First-principles data

HfTiC2 in P4/mmm by GGA-PBE => electronic density of states near the Fermi level (within about 0.2 eV) 0.146 states/eV per atom, G_Hill 177.1 GPa, Young's modulus E in the Hill approximation 426.1 GPa, C11 469.5 GPa, C12 140.3 GPa, C13 106.0 GPa
HfWO5 in Pmn21, +1% biaxial strain in the (100) plane by MACE-MPA-0 (machine-learned potential) => atomic volume 14.9 A^3/atom
Mn2FeCo3Ni6 in Pmm2, -0.8% biaxial strain in the (001) plane by GGA-PBE => longest Mn bond length in the first coordination shell 2.544 angstrom, strain perpendicular to the (001) plane 0.858 %
Sn3SiGe4 in P3m1, -0.5% biaxial strain in the (11-20) plane by GGA-PBE => minimum optical phonon frequency ω_min at the Γ point (imaginary modes negative) 29.65 cm-1
ZnGeNAs in P3m1, at 7.5 GPa by GGA-PBE => cell length a 3.439 angstrom, unit cell dimension c 6.238 angstrom, crystallographic density D_x 5.899 g/cm3, average nearest-neighbor distance 2.099 angstrom, d_min(As–first shell) 2.374 angstrom, longest As bond length in the first coordination shell 2.426 angstrom
spinel zinc manganite, +2.4% uniaxial strain along [001] by PBE+U (remark: not the ground state) => largest atomic spin magnetic moment 3.785 Bohr magnetons
antimony trisulfide in R-3m, -1.5% biaxial strain in the (0001) plane by PBE+D3(BJ) => atomic volume 23.3 A^3/atom [measured: unstrained Sb2S3 (Pnma): volume 24.38 Å³/atom (293 K, diffraction)]
WMoS4 in P-6m2, -1.5% biaxial strain in the (0001) plane by PBE+D3(BJ) => minimum optical phonon frequency ω_min at the Γ point (imaginary modes negative) 34.61 cm-1
SrFe2Bi2 in I4/mmm by rSCAN => electronic density of states near the Fermi level (within about 0.2 eV) 0.405 states/eV per atom, DOS spin polarization near E_F -25.16 %, largest atomic spin magnetic moment 2.797 Bohr magnetons
boron nitride in P-6m2 by GW (G0W0@PBE) => calculated minimum direct band gap 5.899 eV [measured: BN (hexagonal (h-BN), P63/mmc): smallest direct gap 6.4 eV (film, 300 K, photocurrent spectroscopy)]
Pb4Se3Te in Imm2 by DFT-LDA => atomic volume 35.1 A^3/atom
PtCo3Si4 in R3 by PET-OMat-S (machine-learned potential) => atomic volume 11.8 A^3/atom
PtPdSi2 in Pmn2_1, -1% uniaxial strain along [010] by GGA-PBE => atomic volume 15.2 A^3/atom
cobalt arsenide in Pnma, -3% biaxial strain in the (001) plane by PW91 => magnetic moment per atom 0.15 Bohr magnetons per atom
SnGe2O6 in C2, -1% biaxial strain in the (010) plane by PBE0@PBE => calculated minimum direct band gap 5.107 eV
BaCa3Mn4F16 in Cm by PBE+U => ΔE_f -3.54 eV/atom
beta-Si3N4 in P63/m, -1.2% biaxial strain in the (0001) plane by GGA-PBEsol => calculated minimum direct band gap 4.275 eV [measured: unstrained Si3N4 (cubic spinel, Fd-3m): band gap 4.8 eV (powder, soft X-ray absorption and emission spectroscopy)]
Ta2O5 in I4/mmm, at 4 GPa by GGA-PBE => calculated band gap 1.68 eV [measured: Ta2O5 (phase not stated) at ambient pressure: band gap 3.9 eV]
NiCu2Al2 in R3m by EAM (force field) (remark: doubtful: it relaxed to a cell whose proportions differ from the given one's by over 8%) => bulk modulus K 79 GPa
half-Heusler titanium cobalt antimonide, -2.4% uniaxial strain along [110] by GGA-PBEsol => static relative permittivity 30.2
NiGaZn2 in P4/mmm, +0.5% biaxial strain in the (001) plane by PET-OMAD-S (machine-learned potential) => strain energy 0.264 meV per atom, average in-plane stress (σ_xx + σ_yy)/2 (tensile > 0) 0.614 GPa
Zn3SSeTe in P3m1, +1.5% biaxial strain in the (0001) plane, other dimensions held by PBE+D3(BJ) => CBM effective mass 0.10 mₑ
wurtzite zinc sulfide by GGA-PBE => G_Hill 32.66 GPa, Young's modulus E in the Hill approximation 84.85 GPa, C11 116.4 GPa, C12 52.42 GPa, C13 39.62 GPa [measured: shear modulus 33.3 GPa (single crystal), Young's modulus 87.3 GPa (single crystal), C11 131.2 GPa, C12 59 GPa (single crystal, ultrasonic), C13 46 GPa (single crystal, ultrasonic)]
carbon in Fmmm, +1% uniaxial strain along [100] by optB88-vdW => atomic volume 8.9 A^3/atom [measured: unstrained C (Fmmm): volume 8.74 Å³/atom (diffraction)]